{"formula": "CaNb2O6", "sg": "C2/m", "xc": "r²SCAN+rVV10", "remark": "without LO-TO splitting", "ω_max(Γ) [cm^-1]": 864, "observed": "CaNb2O6 (Pbcn): highest zone-centre phonon 904 cm⁻¹ (powder, FT-Raman at room temperature)"}
{"formula": "PbYO2Cl", "sg": "I4mm", "xc": "HSE06 with spin-orbit coupling", "HSE06 lowest direct band gap minus fundamental band gap, both including spin–orbit coupling [eV]": 0.13, "valley splitting Δ_v of the valence band edge at the HSE06 level [meV]": 22}
{"formula": "Sr2ScNbO6", "sg": "P21/c", "xc": "DFT (r2SCAN)", "V/N [Å³/atom]": 13.1}
{"formula": "half-Heusler NaMgP", "case": "carriers: holes", "xc": "a thermal average over PBEsol's bands (fitted to HSE06's, with spin-orbit coupling)", "HSE06 hole conductivity mass m*_cond [m_e]": 1.156}